| Crystal | Space group | Case | experiment | Theory | Remark | Result |
|---|---|---|---|---|---|---|
| In₄TeSeS₂ | P3m1 | -3% (0001) biaxial strain | - | PBE+D3(BJ) | - | elastic strain energy 13.05 meV atom⁻¹; average in-plane stress (tensile positive) -2.516 GPa |
| Ni$_{4}$GeSi$_{3}$ | R3, No. 146 | (10$\bar{1}$0) in-plane biaxial strain of -2.25% | - | PET-OMat-S (machine-learned potential) | - | V/N 11.7 Å³ per atom |
| cubic SrZrO3 | Pm-3m | - | SrZrO3 (Pnma): bulk modulus 157 GPa (powder, quoted from McKnight et al. and Knight and Bull) | GGA-PBE | - | incompressibility 153 GPa |
| AuBiH$_{4}$ | Cmmm, No. 65 | 1.5 GPa | - | PBE+D3(BJ) | doubtful | length of lattice vector a 6.427 angstrom; b 6.991 angstrom; lattice constant c 3.236 angstrom; ρ 9.365 g cm⁻³; mean NN distance 1.876 angstrom; volumetric strain -4.182 % |